Computed values

When Y6ScInN8 in C2/m (+2.25% [001] uniaxial strain, lateral dimensions fixed) is calculated with PBE, the electron effective mass is 0.26 m₀.

We ran LAK on Mo2As2O in R-3m and found that its density of states within about 0.2 eV of the Fermi energy is 0.693 states/eV per atom.

We ran r2SCAN on hcp platinum and found that its volume is 15.5 Å³/atom. As measured, Pt (Fm-3m) has a volume of 15.09 Å³/atom (diffraction).

When rock-salt lead sulfide (uniaxial strain ∥ [001]: +1.2%) is calculated with PBEsol, the softest optical mode frequency at q = 0 (negative if unstable) is 50.86 1/cm.

When TiGeN2O in Cc (under +0.75% shear between [001] and [100]) is calculated with PBE, the harmonic average of the effective mass of holes over crystal directions is 1.984 m₀, the energy difference ΔE with respect to the unstrained lattice is 0.065 meV/atom and the shearing stress (τ) is 0.184 GPa.

We ran PBE+U on Cd3Cr2Si4O14 in C2 and found that its highest spin moment of any atom is 2.890 μB.

When CaTi2GeO6 in Fm-3m (P = 9 GPa) is calculated with LDA (remark: doubtful), the harmonic average of the effective mass of holes over crystal directions is 1.224 m₀.

We ran PET-MAD-S 1.6 (machine-learned potential) on CdAgCu in Imma and found that its heat of formation is 0.06 eV atom⁻¹.

When ScAlN2 in P3m1 (P = 20 GPa) is calculated with PBE, the volume is 10.8 Å³/atom.

When B2 PdCu in Pm-3m (P = 6 GPa) is calculated with PBEsol (remark: doubtful), the density of states within about 0.2 eV of the Fermi energy is 0.674 states/eV per atom.

We ran SevenNet-l3i5 (machine-learned potential) on NaH2Sb3O9 in P-1 and found that its volume is 13.8 Å³/atom.

We ran PBE on TiPtSiGe in Pmc21 (+4.5% biaxial strain in the (001) plane) and found that its calculated E_gap is 0.00 eV.

We ran GFN1-xTB (tight binding) on alpha-silicon nitride (-1% biaxial strain parallel to (0001)) and found that its energy difference ΔE with respect to the unstrained lattice is 2.525 meV/atom and its mean in-plane stress (negative in compression) is -3.521 GPa.

When LiICl2 in R-3m (P = 1.5 GPa) is calculated with PET-OMat-S+D3(BJ) (machine-learned potential), the volume is 27.4 Å³/atom.

We ran r2SCAN on TiVNbN3 in P3m1 and found that its heat of formation is -1.43 eV atom⁻¹.

When manganese(II) chloride in Fm-3m is calculated with rev-vdW-DF2 (remark: not the ground state), the magnetic moment is 1.67 Bohr magnetons per atom.